* PNO in I212121, orthorhombic: r2SCAN+D4 lowest optical phonon at the zone centre (negative if imaginary) 235.3 cm⁻¹, mean electronic relative permittivity 3.070, long-wavelength refractive index (mean over directions) 1.752
* SrAl4S7 in C2/c, monoclinic, +2% uniaxial strain along [010]: DFT-PBEsol volume 24.2 Å³ per atom
* Al4BAs3Sb2 in R3m: PET-OMat-S (machine-learned potential) (remark: without LO-TO splitting) top optical phonon 593 cm⁻¹
* InFeB2O6 in R-3, rhombohedral: DFT-PBEsol (remark: not the ground state; without LO-TO splitting) top optical phonon 1209 cm⁻¹
* Mn6N in P-31m, trigonal, +0.8% biaxial strain in the (0001) plane: DFT-PBEsol computed band gap 0.00 eV
* GaB2AlN3As in Pm, monoclinic: DFT-r2SCAN energy of formation -0.46 eV per atom
* Zn2ZrTi in P4mm, tetragonal, on the lattice of Mg2ZrTi: rev-vdW-DF2 density of states within about 0.2 eV of the Fermi level 0.838 states/eV per atom, mean Fermi velocity 3.410 10⁵ m/s
* ScZn3 in P63/mmc, hexagonal: DFT-HSE06 (remark: doubtful: it includes the strain energy of another functional's geometry) energy of formation -0.30 eV per atom
* KMgAuSe2 in P2/c, monoclinic: r2SCAN+D3(BJ) static permittivity 9.4
* BSe (boron monoselenide) in R-3m, rhombohedral: PBEsol+D3 lowest optical phonon at the zone centre (negative if imaginary) 128.2 cm⁻¹
* KAg2VO4 in I-42m, tetragonal: DFT-HSE06 volume 15.8 Å³ per atom
* Pd4Au in Immm, orthorhombic, +1% biaxial strain in the (010) plane: EAM (force field) energy relative to the unstrained cell 1.053 meV/atom, mean in-plane stress, positive in tension 1.072 GPa
* MgCuO2 in Cmme, orthorhombic, +1.5% uniaxial strain along [010]: DFT-r2SCAN lowest optical phonon at the zone centre (negative if imaginary) 131.5 cm⁻¹
* Co2Zn2Ge in P-3m1, trigonal: DFT-r2SCAN energy of formation 0.03 eV per atom
* In2GaB6 in R-3m, rhombohedral: DFT-r2SCAN energy of formation 0.51 eV per atom
* half-Heusler LiMgSb: PET-OMAD-S (machine-learned potential) (remark: without LO-TO splitting) top optical phonon 273 cm⁻¹
* Rb2YBiTe4 in P2/m, monoclinic: GW (G0W0 from r2SCAN) computed smallest direct gap 2.515 eV
* GaAl2N3 in P4/nmm, at 10 GPa: HSE06+BSE refractive index at 589 nm with excitons 2.309 [experiment: GaAl2N3 (alloy, P63mc): refractive index = 2.211 (film, along c, prism coupling at 632.8 nm)]
* Sn4SSe2Te in P4/mmm, tetragonal: DFT-r2SCAN density 5.890 g/cm³, mean distance to the nearest neighbour 2.949 Å, lattice constant a 4.301 Å, lattice constant c 12.08 Å, mean distance from the Sn site to its 6 nearest neighbours 3.035 Å
* LiAg2BiCl6 in R3, rhombohedral: r2SCAN+D4 lowest optical phonon at the zone centre (negative if imaginary) 35.11 cm⁻¹, mean electronic relative permittivity 3.916, long-wavelength refractive index (mean over directions) 1.979, birefringence (extraordinary less ordinary index) -0.051
* BaS2 in Immm, +2.4% biaxial strain in the (010) plane: MACE-MPA-0+D3(BJ) (machine-learned potential) lowest optical phonon at the zone centre (negative if imaginary) 67.28 cm⁻¹
* Co4N (tetracobalt nitride) in Pm-3m, cubic, -1.5% biaxial strain in the (111) plane: SevenNet-0 (machine-learned potential) energy relative to the unstrained cell 4.483 meV/atom, mean in-plane stress, positive in tension -4.770 GPa
* In2PtAg in P4/mmm: DFT-PBEsol (remark: without LO-TO splitting) top optical phonon 162 cm⁻¹
* Ti2Pt2PbSi in P-4m2, tetragonal: DFT-PBEsol (remark: doubtful) mean electron mass 1.10 electron masses
* Fe3MgSn2 in P6/mmm, hexagonal: DFT-HSE06 (remark: doubtful; without LO-TO splitting) top optical phonon 318 cm⁻¹
* BaAlGaO4 in P1, triclinic: DFT-HSE06 mean electron mass 0.41 electron masses
* Pb4Cd2Se3Te3 in Cm, monoclinic: DFT-PBEsol lattice constant a 14.30 Å, lattice constant b 4.347 Å, lattice constant c 12.22 Å, density 8.081 g/cm³, mean distance to the nearest neighbour 2.962 Å, β of the conventional cell 115.1 °
* SrAu3Ga2 in P6/mmm, hexagonal: PET-OMAD-S (machine-learned potential) shear modulus (Hill average) 27.27 GPa, Young's modulus (Hill average) 73.81 GPa, elastic constant C11 107.5 GPa, elastic constant C12 55.85 GPa, elastic constant C13 74.34 GPa, elastic constant C33 158.4 GPa
* LuTaSe4 in P2/c, monoclinic, -1% uniaxial strain along [010]: DFT-HSE06 computed smallest direct gap 1.230 eV, energy relative to the unstrained cell 0.473 meV/atom, uniaxial stress, positive in tension -0.636 GPa
* Tl2ZnF4 in I4/mmm, tetragonal: DFT-r2SCAN lattice constant a 4.099 Å, lattice constant c 13.96 Å, density 7.791 g/cm³, mean distance to the nearest neighbour 2.268 Å [experiment: a = 4.105, c = 14.1 Å (K2NiF4 type)]
* SrRu2GeAs in I4mm, +3% biaxial strain in the (001) plane, other dimensions held: PET-OMat-S (machine-learned potential) energy relative to the unstrained cell 26.87 meV/atom, mean in-plane stress, positive in tension 6.944 GPa
* AlGa in P-6m2, hexagonal: DFT-r2SCAN density of states within about 0.2 eV of the Fermi level 0.391 states/eV per atom